Calculated properties

double perovskite HoBa2SbO6 by r2SCAN+SOC (remark: not the ground state) => magnetization M 0.39 μB per atom
trigonal Mn3Mg3Se4Te2 (space group P3m1) by PBEsol (remark: not the ground state) => magnetization M 1.24 μB per atom
tetragonal GaNi2Pd (space group P4/mmm) by HSE03 (remark: doubtful: it relaxed to a cell whose proportions differ from the given one's by over 8%) => magnetization M 0.32 μB per atom
Fe2CrCSn (space group P4/mmm), -3% uniaxial strain along [001] by r2SCAN+rVV10 => magnetization M 1.22 μB per atom
trigonal Mn2ZrO6 (space group P-31m), at 7.5 GPa by r2SCAN (remark: not the ground state) => magnetization M 0.67 μB per atom
FePt (space group Amm2) by r2SCAN+rVV10 => magnetization M 1.74 μB per atom [experimental value: FePt (P4/mmm): net moment 1.7 μB/atom]
tetragonal Pd5TiSi4 (space group P4/mmm), on the lattice of TiRu5Si4 by PBEsol+SOC => magnetization M 0.05 μB per atom
rhombohedral MnCaF6 (space group R-3), -3% uniaxial strain along [0001] by HSE06 => magnetization M 0.38 μB per atom
rhombohedral BFO (BiFeO3) (space group R-3c) by PBEsol => magnetization M 0.62 μB per atom [experimental value: BiFeO3 (perovskite): saturation moment per atom 0.01 μB (in a saturating field, 5 K, weak ferromagnetism of canted antiferromagnet, epitaxial film, SQUID magnetometry)]
orthorhombic GaMn (space group Cmcm) by r2SCAN => magnetization M 1.69 μB per atom
Ba4LaNd3N4 (space group I4mm) by PBEsol => magnetization M 0.77 μB per atom
monoclinic VHfSi2O7 (space group C2) by AM05 => magnetization M 0.27 μB per atom
Rb2V2Br5Cl (space group Amm2) by r2SCAN (remark: not the ground state) => magnetization M 0.60 μB per atom
hexagonal VHfP (space group P-62m) by LDA => magnetization M 0.00 μB per atom
monoclinic FeMn2CrTa2 (space group C2/m) by PBEsol => magnetization M 0.39 μB per atom
tetragonal NiPtFe (space group I4mm), +2.4% biaxial strain in the (110) plane, other dimensions held by PBEsol => magnetization M 1.27 μB per atom